First-principles data

Crystal, Space group, System, Functional, Result, measured
CrBaO4, "I41/a, tetragonal", at p = 10 GPa, HSE06 hybrid DFT, lattice constant a 5.130 Å; lattice constant c 12.76 Å; density ρ 5.010 g/cm³; mean nearest-neighbour distance 1.789 Å; d_min(Ba–first shell) 2.644 Å; d_max from Ba to its first coordination shell 2.687 Å, CrBaO4 (Pnma) at ambient pressure: density 4.498 g/cm³ (293 K)
Mg4SrBa3, "P4/mmm, tetragonal", -, r2SCAN meta-GGA, lattice constant a 4.370 Å; lattice constant c 16.97 Å; density ρ 3.058 g/cm³; mean nearest-neighbour distance 3.722 Å, -
Ag4Au3Mg2, "C2/m, monoclinic", at p = 20 GPa, r2SCAN meta-GGA, lattice constant a 8.963 Å; lattice parameter b 3.912 Å; lattice constant c 8.325 Å; density ρ 13.00 g/cm³; mean nearest-neighbour distance 2.727 Å; d_min(Au–first shell) 2.715 Å, -
Sn5SSe4, C2/m, at 3 GPa, DFT (PBEsol), lattice constant a 13.62 Å; lattice parameter b 4.116 Å; lattice constant c 10.05 Å; density ρ 6.366 g/cm³; mean nearest-neighbour distance 2.881 Å, -
Ga2Al6P6BiSb, "Cm, monoclinic", at p = 1 GPa, r2SCAN meta-GGA, lattice constant a 27.19 Å; lattice parameter b 3.967 Å; lattice constant c 6.871 Å; density ρ 3.788 g/cm³; mean nearest-neighbour distance 2.399 Å; d_min(P–first shell) 2.353 Å, -
CuHg2InSe4, Cm, -, r2SCAN meta-GGA, lattice constant a 15.76 Å; lattice parameter b 4.230 Å; lattice constant c 7.305 Å; density ρ 6.882 g/cm³; mean nearest-neighbour distance 2.526 Å; lattice parameter β (conventional cell) 117.5 °, -
Sr2Fe3O5, Cmmm, spins ferromagnetic, r2SCAN meta-GGA, lattice constant a 3.977 Å; lattice parameter b 19.70 Å; lattice constant c 3.511 Å; density ρ 5.106 g/cm³; mean nearest-neighbour distance 2.100 Å, -
Sn5Ge10Pb, "P3m1, trigonal", biaxially strained by -2% in the (0001) plane, r2SCAN meta-GGA, lattice constant a 4.173 Å; lattice constant c 28.44 Å; density ρ 5.910 g/cm³; mean nearest-neighbour distance 2.545 Å; d_min(Ge–first shell) 2.437 Å; d_max from Ge to its first coordination shell 2.749 Å, -
Al4IrCaSi2, "P4/mmm, tetragonal", -, r2SCAN meta-GGA, lattice constant a 4.138 Å; lattice constant c 8.383 Å; density ρ 4.585 g/cm³; mean nearest-neighbour distance 2.549 Å; d_min(Ca–first shell) 3.156 Å; d_max from Ca to its first coordination shell 3.470 Å, -
Mo2C, "Pbcn, orthorhombic", biaxially strained by +1% in the (100) plane, r2SCAN meta-GGA, lattice constant a 4.676 Å; lattice parameter b 6.119 Å; lattice constant c 5.262 Å; density ρ 8.996 g/cm³; mean nearest-neighbour distance 2.100 Å; d_min(C–first shell) 2.100 Å, "Mo2C (Pbcn): a = 4.737, b = 6.032, c = 5.202 Å (powder XRD, on the paper's own axes); unstrained Mo2C (orthorhombic, Pbcn): density 9.18 g/cm³ (298 K)"
WTiO5, "Amm2, orthorhombic", biaxially strained by -3% in the (010) plane, r2SCAN meta-GGA, lattice constant a 3.649 Å; lattice parameter b 3.864 Å; lattice constant c 12.34 Å; density ρ 5.950 g/cm³; mean nearest-neighbour distance 1.861 Å; d_min(Ti–first shell) 1.831 Å, -
Ba2Zn2GeSn, "P-6m2, hexagonal", under uniaxial strain of +3% in the [0001] direction, r2SCAN meta-GGA, lattice constant a 4.538 Å; lattice constant c 10.20 Å; density ρ 5.445 g/cm³; mean nearest-neighbour distance 2.942 Å; d_min(Zn–first shell) 2.620 Å; d_max from Zn to its first coordination shell 2.620 Å, -
U2N3, P-3m1, -, DFT (PBEsol), lattice constant a 3.659 Å; lattice constant c 5.668 Å; density ρ 13.09 g/cm³; mean nearest-neighbour distance 2.275 Å, "a = 3.696, c = 5.84 Å (diffraction), density 12.24 g/cm³ (β, hexagonal, theoretical density)"
FeCo3, Pmmn, -, DFT (PBEsol), lattice constant a 3.950 Å; lattice parameter b 4.883 Å; lattice constant c 8.508 Å; density ρ 9.416 g/cm³; mean nearest-neighbour distance 2.423 Å; d_min(Co–first shell) 2.422 Å, -
NiCoPd2Sb8, "P-1, triclinic", biaxially strained by +0.75% in the (001) plane, r2SCAN meta-GGA, lattice constant a 6.394 Å; lattice parameter b 6.452 Å; lattice constant c 6.380 Å; density ρ 8.234 g/cm³; mean nearest-neighbour distance 2.574 Å; d_min(Sb–first shell) 2.517 Å, -
Ru, -, under uniaxial strain of -0.75% in the [11-20] direction, r2SCAN meta-GGA, lattice constant a 2.708 Å; lattice constant c 4.269 Å; density ρ 12.44 g/cm³; mean nearest-neighbour distance 2.642 Å; d_min(Ru–first shell) 2.642 Å; d_max from Ru to its first coordination shell 2.708 Å, "unstrained Ru (P63/mmc): density 12.2 g/cm³ (at STP); unstrained Ru (hcp (A3), P63/mmc): a = 2.705, c = 4.281 Å (293 K)"